Compound	Symmetry	Theory	V/N [Å³ per atom]	lab value
tetragonal Ti₅Si₃	I4/mcm, No. 140	PBEsol	14.8	Ti5Si3 (P63/mcm): volume = 15.57 Å³/atom (diffraction)
tetragonal LiCdAl₃Sb₄	P4̄2m, No. 111	r2SCAN+rVV10	27.5	-